Calculated properties

Compound  Space group  System  lab value  Theory  Remark  Result
Al3NO3  R-3m, no. 166  neutral oxygen vacancy, 28 atoms/cell  -  PBE  -  avg. 1NN radial relaxation around the defect (+ outward, − inward) -0.032 Å; greatest distance moved by any host atom 0.133 Å
C  R-3  (10-11) surface, 7.1 Å film, hydrogen-capped  -  HSE06@PBE  -  conduction band minimum below the vacuum level 0.83 eV
tin antimonide (SnSb)  I-4m2, no. 119  (100) surface, 8.9 Å thin film  -  PBEsol  -  DOS within ~0.2 eV of EF 0.505 states/eV per atom
CdSiCl6  R3, no. 146  nanosheet, 2-layer  -  rev-vdW-DF2  -  cleavage energy 0.20 J/m2
MoRu intermetallic  P-6m2, no. 187  chromium at the molybdenum position, site fraction 1/18  -  r2SCAN  -  DOS within ~0.4 eV of EF 0.913 states/eV per atom
SrAg2Si2  I4/mmm  (100) surface, 4.4 Å film  -  vdW-DF-C09  doubtful: it includes the strain energy of another functional's geometry  specific surface energy 1.33 J/m2
TiSn2SSe5  Cm  sheet, 1 layer  -  PBE  doubtful  work function 5.48 eV
(001) B1 CaTe surface  -  15.7 Å thin film  CaTe (Fm-3m): electron affinity 3.53 eV (temperature dependence of conductivity and thermionic emission)  r2SCAN  -  conduction band minimum below the vacuum level 2.82 eV
Sr3Fe2O5Br2  I4/mmm, no. 139  -  a = 3.96, c = 25.425 Å (powder XRD)  PBE+D3(BJ)  not the ground state  unit-cell parameter a 3.911 Å; c lattice constant 25.64 Å
diamond cubic Si  Fd-3m, no. 227  neutral lithium at an interstitial site, 54-atom supercell, referenced to the pure elements  -  PBEsol  -  defect formation energy 0.15 eV
WGeSi  I4mm, no. 107  neutral germanium vacancy, 27 atoms/cell  -  AM05  -  DOS within ~0.4 eV of EF 0.341 states/eV per atom
In2AlP2As  P3m1, no. 156  -  -  HSE06@PBE  -  calculated minimum direct band gap 1.131 eV
Ir2PdNiSi2Ge2  Pm, no. 6  -  -  PBEsol  -  DOS within ~0.4 eV of EF 0.274 states/eV per atom; excess enthalpy over a mechanical mixture of Pm Ir2PdNiSi4 and Pm Ir2PdNiGe4 39.15 meV atom⁻¹
CuAu-I AlGaAs2  -  -  -  PBE  -  calculated density 4.304 g/cc; average nearest-neighbor distance ⟨dNN⟩ 2.486 Å; mean nearest-neighbour (NN) distance of gallium for a coordination number of 4 2.498 Å; mean nearest-neighbour (NN) distance of aluminum for a coordination number of 4 2.482 Å
LaCuOSe  P4/nmm  (100) surface, 8.0 Å film  -  vdW-DF-C09  -  specific surface energy 1.09 J/m2
yttrium scandium aluminum nitride (YSc2Al2N5)  C2/m, no. 12  -  -  PBE  -  calculated band-gap energy 0.62 eV
(010) Bi3SbSe3Te3 surface  Cm, no. 8  8.5 Å thin film  -  PBE  -  ionisation energy 4.54 eV
Ag2NiSn intermetallic  P4/nmm, no. 129  (100) surface, 8.4 Å thin film  -  WC  doubtful: it includes the strain energy of another functional's geometry  specific surface energy 1.09 J/m2
Ga4NP3  P-4m2, no. 115  neutral interstitial phosphorus, 32-atom supercell, referenced to the pure elements  -  r2SCAN+D4  -  defect formation energy 1.39 eV
calcium copper oxide (CaCu2O3)  Pmmn, no. 59  neutral copper vacancy, 24 atoms/cell  -  PBE  -  avg. 1NN radial relaxation around the defect (+ outward, − inward) 0.307 Å; greatest distance moved by any host atom 0.710 Å
Ge3Si  Cm  neutral Ge vacancy (site 6 of 9), 36-atom cell  -  HSEsol  -  largest local spin magnetic moment μ_spin 0.000 μB
calcium nitride (Ca2N)  R-3m, no. 166  (11-20) surface, 3.6 Å thin film  -  PBE  -  average nearest-neighbor distance ⟨dNN⟩ 2.203 Å; extent of the slab's atomic coordinates along the surface normal 1.900 Å; shortest interatomic distance 2.203 Å
In5P2AsSb2  R3m  (11-20) surface, 8.7 Å film  -  PBEsol+D3(BJ)  -  calculated band-gap energy 0.97 eV
nickel silicide (NiSi2)  -  (111) thin film, ~9 Å thick, outermost Si replaced by W  -  PBEsol  -  average nearest-neighbor distance ⟨dNN⟩ 2.309 Å; separation of the outermost nuclei along the surface normal 7.918 Å; nearest-neighbour distance from a substitution site to the rest of the slab 2.400 Å